Simulation summary

In the lab, unstrained SrTe (rock-salt, Fm-3m) shows a density of 4.83 g/cm³. Calculations on rock-salt SrTe [Fm-3m] (-1.5% biaxial strain in the (001) plane) with DFT-PBEsol yield a density of 5.074 g/cc, a ⟨dNN⟩ of 3.258 angstrom, a minimum first-shell distance around Sr of 3.258 angstrom, a first-shell Sr bond distance (max.) of 3.319 angstrom and an out-of-plane strain normal to (001) of 0.361 %. With DFT-PBE, we obtain for ordered Mg0.5Zn2.5Sb2 [P-42m, #111] a density of 5.261 g/cc, a ⟨dNN⟩ of 2.757 angstrom, a unit cell dimension a of 6.367 angstrom, a lattice parameter c of 6.527 angstrom and a mean bond length between the Sb site and its 6 nearest neighbours of 2.781 angstrom. Calculations on ordered ZnS0.8Te0.2 [I-4m2, #119] with DFT-PBEsol yield a density of 4.647 g/cc, a ⟨dNN⟩ of 2.363 angstrom, a unit cell dimension a of 3.905 angstrom, a lattice parameter c of 27.32 angstrom and a mean bond length between the Zn site and its 4 nearest neighbours of 2.386 angstrom. Calculations on YReSi [P4/nmm] with DFT-PBEsol yield a density of 9.053 g/cc, a ⟨dNN⟩ of 2.653 angstrom, a unit cell dimension a of 3.908 angstrom, a lattice parameter c of 7.283 angstrom and a mean bond length between the Re site and its 4 nearest neighbours of 2.523 angstrom. In experiments on SnO2 (tetragonal, P42/mnm), the density is 7 g/cm³. With DFT-PBEsol, we obtain for SnO2 [P6322] a density of 3.479 g/cc, a ⟨dNN⟩ of 1.933 angstrom, a unit cell dimension a of 5.678 angstrom, a lattice parameter c of 10.30 angstrom and a mean bond length between the Sn site and its 4 nearest neighbours of 1.941 angstrom. With DFT-PBE, we obtain for ordered SrZr0.5Ti0.5O3 [Pmm2, #25] a density of 5.004 g/cc, a ⟨dNN⟩ of 2.087 angstrom, a unit cell dimension a of 4.053 angstrom, a lattice parameter b of 8.021 angstrom, a lattice parameter c of 4.189 angstrom and a mean bond length between the Sr site and its 4 nearest neighbours of 2.668 angstrom. With DFT-PBEsol, we obtain for InBP2 [P3m1, #156] a density of 4.397 g/cc, a ⟨dNN⟩ of 2.123 angstrom, a unit cell dimension a of 3.600 angstrom, a lattice parameter c of 6.312 angstrom and a mean distance between the P site and its first-shell neighbors of 2.108 angstrom. With PBE+D3(BJ), we obtain for TaMoN2Cl2 [P-6m2, #187] a density of 7.154 g/cc, a ⟨dNN⟩ of 2.300 angstrom, a unit cell dimension a of 3.078 angstrom, a lattice parameter c of 10.63 angstrom and a mean bond length between the Cl site and its 3 nearest neighbours of 2.495 angstrom. Calculations on In3B3P4As2 [Cm, #8] with DFT-PBE yield a density of 4.625 g/cc, a ⟨dNN⟩ of 2.144 angstrom, a unit cell dimension a of 12.91 angstrom, a lattice parameter b of 3.759 angstrom, a lattice parameter c of 10.76 angstrom and an interaxial angle β in the conventional cell of 116.5 °. With DFT-r2SCAN, we obtain for TaHfC [P3m1, #156] a density of 13.80 g/cc, a ⟨dNN⟩ of 2.225 angstrom, a unit cell dimension a of 3.177 angstrom, a lattice parameter c of 5.112 angstrom and a mean bond length between the Hf site and its 3 nearest neighbours of 2.275 angstrom. Experiment gives BaBrI (Pnma) a density of 5.2 g/cm³ (single crystal, Eu-doped). Calculations on BaBrI [P3m1, #156] with rev-vdW-DF2 yield a density of 4.170 g/cc, a ⟨dNN⟩ of 3.310 angstrom, a unit cell dimension a of 5.043 angstrom, a lattice parameter c of 6.221 angstrom and a mean bond length between the Ba site and its 6 nearest neighbours of 3.353 angstrom. Calculations on B2AsSb [Pmm2, #25] with DFT-r2SCAN yield a density of 5.723 g/cc, a ⟨dNN⟩ of 2.155 angstrom, a unit cell dimension a of 3.548 angstrom, a lattice parameter b of 3.548 angstrom, a lattice parameter c of 15.10 angstrom and a mean bond length between the B site and its 4 nearest neighbours of 2.176 angstrom. When Li2GeO3 (Cmc21) is measured, the density is 3.5 g/cm³ (single crystal, 293 K, ultrasonic velocity) and a = 9.634, b = 5.481, c = 4.843 Å (diffraction, on the paper's own axes). Calculations on Li2GeO3 [Cmc21, #36] with DFT-PBEsol yield a density of 3.506 g/cc, a ⟨dNN⟩ of 1.809 angstrom, a unit cell dimension a of 9.616 angstrom, a lattice parameter b of 5.464 angstrom, a lattice parameter c of 4.851 angstrom and a mean bond length between the Li site and its 5 nearest neighbours of 2.172 angstrom. In experiments on CoPtO2 (R-3m), a = 2.823, c = 17.808 Å (delafossite, hexagonal setting, powder XRD). Calculations on CoPtO2 [R-3m] with DFT-PBEsol yield a density of 11.04 g/cc, a ⟨dNN⟩ of 2.063 angstrom, a unit cell dimension a of 2.699 angstrom, a lattice parameter c of 20.45 angstrom and a mean bond length between the Pt site and its 6 nearest neighbours of 2.699 angstrom. Calculations on Rb2Al2SO3 [R-3m] with DFT-PBE yield a density of 3.072 g/cc, a ⟨dNN⟩ of 2.232 angstrom, a unit cell dimension a of 5.785 angstrom, a lattice parameter c of 17.06 angstrom and a mean bond length between the Rb site and its 23 nearest neighbours of 3.753 angstrom. Calculations on Ti2V2Si3Ni [Pm] with DFT-PBE yield a density of 5.060 g/cc, a ⟨dNN⟩ of 2.427 angstrom, a unit cell dimension a of 5.010 angstrom, a lattice parameter b of 3.557 angstrom, a lattice parameter c of 6.281 angstrom and an interaxial angle β in the conventional cell of 93.02 °.